DFT results

hexagonal Na3P in P63/mmc / r2SCANh / V/N: 23.0 Å^3/atom [experiment: volume 23.32 Å³/atom (165 K, diffraction)]
Hg1 O4 Pd1 Zn2 in No. 10 / r²SCAN / V/N: 16.0 Å^3/atom
Cs4MnO4 in I-4 / r2SCAN+U / V/N: 25.2 Å^3/atom
H2 S2 Sc3 in No. 166 / r²SCAN / V/N: 14.1 Å^3/atom
La1 Nb7 O19 in No. 150 / r2SCANh / V/N: 12.5 Å^3/atom [experiment: volume 12.58 Å³/atom (diffraction)]
ordered BaHf0.25Ti0.75O3 in No. 107 / HSE06 / V/N: 13.2 Å^3/atom
kesterite-type Ag2ZnGeS4 / r²SCAN / V/N: 21.5 Å^3/atom
K2 Li1 O4 V1 in No. 61 / r²SCAN / V/N: 17.8 Å^3/atom [experiment: K2 Li1 O4 V1 (C2/m): volume 15.24 Å³/atom (diffraction)]
Cu1 O7 Pt2 Sn1 in No. 2 / r2SCAN+U / V/N: 11.2 Å^3/atom
In1 Sb7 Sn4 in No. 164 / r2SCAN+rVV10 / V/N: 29.0 Å^3/atom
As1 Mn1 O6 Sc1 in No. 149 / r2SCAN+U / V/N: 10.2 Å^3/atom
B1 Ir1 La1 in No. 64 / r²SCAN / V/N: 19.1 Å^3/atom